With DFT (PBE), we obtain for PbFCl-type ZrOS (remark: doubtful) a static dielectric constant of 23.0.

With DFT (PBEsol), we obtain for Ba2ZnMoO6 [#225] (at 4 GPa) a static dielectric constant of 32.4.

With DFT (PBEsol), we obtain for In5GaP6 [#157] (remark: doubtful) a static dielectric constant of 13.5.

Calculations on NaCl-type MgSe with DFT (PBEsol) yield a static dielectric constant of 17.5.

Calculations on YGaAlN3 [#156] with DFT (PBEsol) yield a static dielectric constant of 12.4.

With PBE+U, we obtain for CdF2 [#136] a static dielectric constant of 7.4. Experimentally, CdF2 (Fm-3m) has a static permittivity of 8.33 (300 K, at 0.1-10 MHz).

With DFT (PBE), we obtain for matlockite-type BaFI a static dielectric constant of 10.4. Experimentally, it has a static permittivity of 8.8.

Calculations on AlSb [F-43m] with DFT (PBE) (remark: doubtful) yield a static dielectric constant of 13.4. When AlSb (F-43m) is measured, the static permittivity is 11 (zincblende).

Calculations on Li2PdH4 [#139] (-1.5% (001) biaxial strain) with DFT (PBE) yield a static dielectric constant of 9.6.

Calculations on NaBr2F [#123] with DFT (PBEsol) (remark: doubtful) yield a static dielectric constant of 19.2.

With DFT (PBE), we obtain for SrTiO3 [#160] (lattice fixed to that of BaTiO3) a static dielectric constant of 49.4. In experiments on unstrained SrTiO3 (Pm-3m), the static permittivity is 300 (microwave).

Calculations on Na3OCl [Pm-3m] with DFT-LDA yield a static dielectric constant of 14.7.

Calculations on zinc blende GaN with DFT (PBE) yield a static dielectric constant of 11.0. Experiment gives it a static permittivity of 9.3 (zincblende).

With DFT (PBE), we obtain for AlNO4 [#82] a static dielectric constant of 5.2.

With DFT (PBEsol), we obtain for K2HgO2 [#139] a static dielectric constant of 6.5.

Calculations on spinel MgGa2O4 (-1% (001) biaxial strain) with DFT (PBEsol) yield a static dielectric constant of 10.0. In experiments on unstrained MgGa2O4 (spinel, Fd-3m), the static permittivity is 9.3 (maximum value among ceramics).

Calculations on cubic BaZrO3 (+2% (111) biaxial strain) with DFT (PBE) (remark: doubtful) yield a static dielectric constant of 124.0. Measurements on unstrained BaZrO3 (cubic perovskite, Pm-3m) find a static permittivity of 43.

With DFT (PBEsol), we obtain for tetragonal LaOCl [#129] a static dielectric constant of 15.6. In the lab, LaOCl (P4/nmm) shows a static permittivity of 10.8 (nanostructure, along c).

Calculations on CsCl-type CsAu (uniaxial strain ∥ [110]: +2%) with DFT (PBE) yield a static dielectric constant of 10.6.

Calculations on chalcopyrite ZnGeP2 [#122] (uniaxial strain ∥ [001]: +1.5%) with DFT (PBEsol) yield a static dielectric constant of 13.9. In experiments on unstrained ZnGeP2 (chalcopyrite, I-42d), the static permittivity is 11.48.

Calculations on ordered Zr0.5Ti0.5O2 [#18] (-1.5% (010) biaxial strain) with DFT (PBE) (remark: doubtful) yield a static dielectric constant of 92.7. Experimentally, unstrained Zr0.5Ti0.5O2 (Pbcn) has a static permittivity of 42 (ceramic, at 7 GHz).

Calculations on half-Heusler ZrCoBi with DFT (PBE) yield a static dielectric constant of 30.6.

With DFT-LDA, we obtain for SrMgO2 [#166] a static dielectric constant of 15.5.

Calculations on TiSiO4 [#65] (-1.5% (010) biaxial strain) with DFT (PBEsol) (remark: doubtful) yield a static dielectric constant of 45.3. Experimentally, Ti0.5Si0.5O2 (alloy) has a static permittivity of 23 (sol-gel film calcined at 600 C, 0.5 kHz to 13 MHz, approximate).